## CsRbSiH₆ (F4̄3m, No. 216)
r2SCAN results
average volume per atom: 16 Å³ per atom

## NbMo2Si6 (C222), -2% biaxial strain in the (001) plane
HSE06 results
average volume per atom: 13 Å³ per atom

## CdHgSTe (R3m, No. 160)
HISS results
average volume per atom: 30 Å³ per atom

## Mo (R3̄m, No. 166)
r2SCAN results
average volume per atom: 16 Å³ per atom
experimental value: Mo (Im-3m): volume = 15.58 Å³/atom (diffraction)

## MgGeN₂ (I4̄2d, No. 122), biaxially strained by -2.4% in the (110) plane
PET-OMat-S (machine-learned potential) results
average volume per atom: 12 Å³ per atom

## Cs₂S₂O₅ (P1, No. 1)
SevenNet-l3i5 (machine-learned potential) results
average volume per atom: 25 Å³ per atom

## W₃Ru (Pm3̄n, No. 223)
r2SCAN results
average volume per atom: 16 Å³ per atom

## NaSe (P-62m)
PBEsol results
average volume per atom: 25 Å³ per atom